DFT (LDA) run on Ca3Au (Pnma, no. 62), (100) face, film thickness 7.8 Å (remark: doubtful) finished: density of electronic states g(E) within roughly 0.2 eV on either side of the Fermi level = 0.819 states/eV per atom
vdW-DF-cx run on YScN2 (P4/nmm), (100) surface, 10.1 Å film finished: electron affinity χ = 2.59 eV
PET-OMat-S (machine-learned potential) run on Mn3Sn (P63/mmc) finished: atomic volume = 14.0 A^3/atom; vs measured: volume 15.77 Å³/atom (diffraction)
SevenNet-l3i5 (machine-learned potential) run on TiIrO4 (P21/c, no. 14), (010) face, film thickness 9.2 Å finished: surface formation energy = 1.22 J/m^2